* SnSi3C2Ge2 (Pmm2): r2SCAN E_form 0.37 eV/atom
* MgZnO2 (R-3m), +2.4% uniaxial deformation along [0001], cell otherwise fixed: PBE lowest zone-center optical phonon frequency (negative if imaginary) 134.4 cm⁻¹, ⟨ε_∞⟩ 4.134
* Hf3SnO8 (Cmmm): r2SCAN E_form -3.28 eV/atom
* GaY5N6 (Cm): PBEsol (remark: doubtful: it includes the strain energy of another functional's geometry) E_form -1.45 eV/atom
* NaMnAsO4 (Pnma): PBE+U E_form -2.03 eV/atom
* thallium tetrafluoroaluminate (I4/mcm), +0.75% biaxial strain parallel to (110): PBEsol strain-induced change in total energy 0.527 meV per atom, average in-plane normal stress (+ tensile, − compressive) 1.002 GPa
* PbGe3O8 (Cmmm): optB88-vdW mean atomic volume 10.6 A^3/atom
* strontium hafnium oxide (P4/mbm), under uniaxial strain of +0.75% in the [110] direction: r2SCAN mean atomic volume 13.7 A^3/atom
* SnSSe, free-standing 2D crystal: r2SCAN (remark: doubtful) VBM depth below vacuum 6.58 eV
* YMo4N5 (P4/mmm): LDA N(E) within ~0.2 eV of E_F 0.719 states/eV per atom
* Cd2BiTaO6 (R-3): MACE-MPA-0 (machine-learned potential) mean atomic volume 14.2 A^3/atom
* LuNaSSe (I4_1md): HSE06@PBE calculated energy band gap 2.91 eV
* CuAl (P-6m2): LDA N(E) within ~0.2 eV of E_F 0.222 states/eV per atom, mean carrier speed at the Fermi energy 8.667 10⁵ m/s
* PtCd2Zn (P4/mmm), under uniaxial strain of -1% in the [001] direction: PBEsol mean atomic volume 17.2 A^3/atom
* NaCl-type baria: rigid-ion Morse (force field) mean atomic volume 20.8 A^3/atom
* FeCoNi2 (Pmma), -0.8% biaxial strain parallel to (001): PBEsol mean atomic volume 10.4 A^3/atom
* D03 Fe3Ga (Fm-3m): PBE mean atomic volume 12.2 A^3/atom [measured: Fe3Ga (Pm-3m): volume = 12.45 Å³/atom (diffraction)]
* matlockite-type PbFBr, in the PbFCl lattice: PBEsol hole eff. mass (directional harmonic avg.) 1.066 m0
* In5PAs4 (I-4): LDA mean atomic volume 26.8 A^3/atom
* B2 TiRu, at a pressure of 10 GPa: PBEsol mean atomic volume 13.6 A^3/atom [measured: TiRu (Pm-3m) at ambient pressure: volume = 14.47 Å³/atom (diffraction)]
* Fe2PtPd2Ni3 (Pmm2): EAM (force field) Voigt–Reuss–Hill shear modulus 51.72 GPa, polycrystalline Young's modulus (Hill) 140.6 GPa
* CdZnSe2 (Pmc2_1): PBE Debye temperature derived from elastic moduli 214.7 K
* α-elemental tin: r2SCAN mean atomic volume 35.3 A^3/atom [measured: volume = 34.19 Å³/atom (diffraction)]
* HfZr2TiO8 (P-4m2): PBEsol mean atomic volume 10.7 A^3/atom
* SrHg (Pm-3m): r2SCAN mean atomic volume 31.4 A^3/atom [measured: volume = 30.93 Å³/atom (diffraction)]
* PdAuSn8 (C222), at a pressure of 4 GPa: PBEsol (remark: doubtful) N(E_F) 0.443 states/eV per atom
* corundum-type dititanium trioxide (R-3c): r2SCAN mean atomic volume 10.4 A^3/atom [measured: volume = 10.53 Å³/atom (diffraction)]
* TiTaS3Te (P3m1): LDA (remark: doubtful: it includes the strain energy of another functional's geometry) E_form -1.11 eV/atom
* WMo3N4 (P-6m2), under uniaxial strain of -4.5% in the [0001] direction: PBEsol N(E) within ~0.2 eV of E_F 0.368 states/eV per atom, strain-induced change in total energy 46.51 meV per atom, uniaxial stress σ (positive in tension) -32.37 GPa
* GeMgSeTe (P4/mmm): PET-OMAD-S (machine-learned potential) lowest zone-center optical phonon frequency (negative if imaginary) -105.7 cm⁻¹
* LiAg2 (P-3m1): PBE mean atomic volume 17.0 A^3/atom
* LuNiBi (F-43m), in the LuNiSb lattice: PBE VRH Poisson's ratio 0.270, longitudinal wave speed c_L in a polycrystal 4.041 km s⁻¹, polycrystalline shear wave velocity 2.269 km s⁻¹, Debye temperature derived from elastic moduli 273.4 K